TiS3 (Cmcm), +0.75% biaxial strain in the (010) plane by r2SCAN+rVV10 → computed smallest direct gap 0.429 eV; vs experimental value: unstrained TiS3 (P21/m): band gap = 0.9 eV (77 K, photocurrent spectroscopy)
In7P2AsSb4 (R3m) by GGA-PBEsol → lowest optical phonon at the zone centre (negative if imaginary) 21.36 cm⁻¹, mean lattice thermal conductivity at 300 K 7.574 W/(m K), lattice thermal conductivity across the c axis at 300 K 8.142 W/(m K), mean lattice thermal conductivity at 300 K with a single isotope of each element 7.597 W/(m K)
InGa$_{3}$P$_{4}$ (P3m1, #156) by r²SCAN → computed band gap 1.26 eV
Pb4Sn2SeSTe4 (Cm) by GGA-PBEsol → shear modulus (Hill average) 28.42 GPa, Young's modulus (Hill average) 71.28 GPa, highest zone-centre vibration of the computed cell 163.6 cm⁻¹, energy of mixing from Pb2SnSeTe2 and Pb2SnSTe2 in the P3m1 structure 0.895 meV/atom, Poisson's ratio (Hill average) 0.254, longitudinal speed of sound in a polycrystal 3.348 km/s
LuGe$_{2}$NbO$_{8}$ (I$\bar{4}$, #82) by HSE → energy of formation -2.46 eV/atom
Ti$_{2}$MoRu (P4/mmm, #123) by SevenNet-0 (machine-learned potential) → lowest optical phonon at the zone centre (negative if imaginary) 83.06 cm⁻¹
Ir$_{2}$RhPt (I$\bar{4}$m2, #119) by GGA-PBEsol (remark: without LO-TO splitting) → top optical phonon 219 cm-1
Ba$_{2}$CaNbO$_{6}$ (C2/m, #12), -4.5% [100] uniaxial strain by PET-MAD-S 1.6 (machine-learned potential) → energy relative to the unstrained cell 14.78 meV/atom, uniaxial stress, positive in tension -6.892 GPa
Zn$_{5}$HgO$_{6}$ (C2/m, #12) by r²SCAN → volume 10.5 Å³/atom
CoPt5Cu6 (P-62m) by r²SCAN (remark: doubtful) → bulk modulus 206 GPa
zinc-blende AlP (F-43m), -3% biaxial strain in the (111) plane by r²SCAN (remark: without LO-TO splitting) → top optical phonon 465 cm-1; vs experimental value: unstrained AlP (F-43m): zone-centre TO phonon = 54.3 meV
epsilon-InSe (P$\bar{6}$m2, #187) by HSE06+D3(BJ) → computed smallest direct gap 1.175 eV; vs experimental value: band gap = 1.31 eV (4 K, near-band-edge photoluminescence peak)
In$_{4}$Ga$_{3}$P$_{7}$ (R3m, #160) by PET-OMAD-S (machine-learned potential) → lowest optical phonon at the zone centre (negative if imaginary) 31.93 cm⁻¹, mean lattice thermal conductivity at 300 K 25.96 W/(m K), lattice thermal conductivity across the c axis at 300 K 28.61 W/(m K), lattice thermal conductivity along the c axis at 300 K 20.65 W/(m K), mean lattice thermal conductivity at 300 K with a single isotope of each element 26.42 W/(m K)
Cd$_{3}$ZnSe$_{4}$ (P$\bar{4}$3m, #215) by r²SCAN → computed band gap 1.18 eV
SbS$_{2}$ (C2/m, #12) by HSE06+D3(BJ) → computed smallest direct gap 1.082 eV
zinc-blende AlAs (F-43m), -3% uniaxial strain along [110] by GFN1-xTB (tight binding) → energy relative to the unstrained cell 5.110 meV/atom, uniaxial stress, positive in tension -2.583 GPa
ScHf$_{4}$Ti (Amm2, #38) by PET-OMAD-S (machine-learned potential) → energy of formation 0.02 eV/atom
Na2TlPO4 (I-42m) by r²SCAN → computed band gap 4.00 eV
O (P4$_{2}$/mnm, #136), under an applied pressure of 1.5 GPa by r2SCAN+SOC → net moment 1.00 μB/atom
ZrPtSSe3 (Pm) by HSE06+D3(BJ) → volume 20.9 Å³/atom
KAsF$_{6}$ (R$\bar{3}$, #148), -3% [0001] uniaxial strain by HSE → computed band gap 8.18 eV
In$_{4}$GaAsSb$_{4}$ (R3m, #160), under an applied pressure of 6 GPa by GGA-PBEsol → lowest optical phonon at the zone centre (negative if imaginary) 17.34 cm⁻¹
ReNi$_{8}$ (I4/mmm, #139) by HSE → density of states within about 0.2 eV of the Fermi level 0.551 states/eV per atom
La$_{3}$H$_{3}$I$_{2}$ClBr$_{3}$ (Cm, #8) by HSE06+D3(BJ) → volume 25.5 Å³/atom
TiCu$_{2}$Co$_{2}$ (I4/mmm, #139) by r2SCAN+rVV10 → energy of formation 0.03 eV/atom
Ag2ZnGeS4 (Pc) by PBEsol+D3(BJ) → hole mass (harmonic mean over directions) 0.404 m_e
GdAgO (P4/nmm, #129) by HISS → density of states within about 0.2 eV of the Fermi level 0.102 states/eV per atom, spin polarisation near the Fermi level 21.11 %, shear modulus (Hill average) 29.54 GPa, Young's modulus (Hill average) 77.23 GPa, elastic constant C11 131.3 GPa, elastic constant C12 58.58 GPa
Mg3Hf2ZrIr3Al3 (Imm2) by evGW0@r2SCAN → computed band gap 1.56 eV
TiPtS$_{2}$Se$_{2}$ (C2/m, #12), same cell size and shape as SnPtS$_{2}$Se$_{2}$ by rVV10 → density of states within about 0.2 eV of the Fermi level 0.382 states/eV per atom
rock-salt CaTe by OFR2 → volume 31.3 Å³/atom; vs experimental value: volume = 31.93 Å³/atom (diffraction)
KNaCa$_{2}$I$_{2}$Br$_{4}$ (Amm2, #38) by GGA-PBEsol (remark: doubtful) → hole mass (harmonic mean over directions) 1.033 m_e
Mn4SSeTe2 (R3m) by PBEsol+DMFT → largest lasting moment of a d shell in the paramagnet 4.438 μB, largest instantaneous moment of a d shell 4.486 μB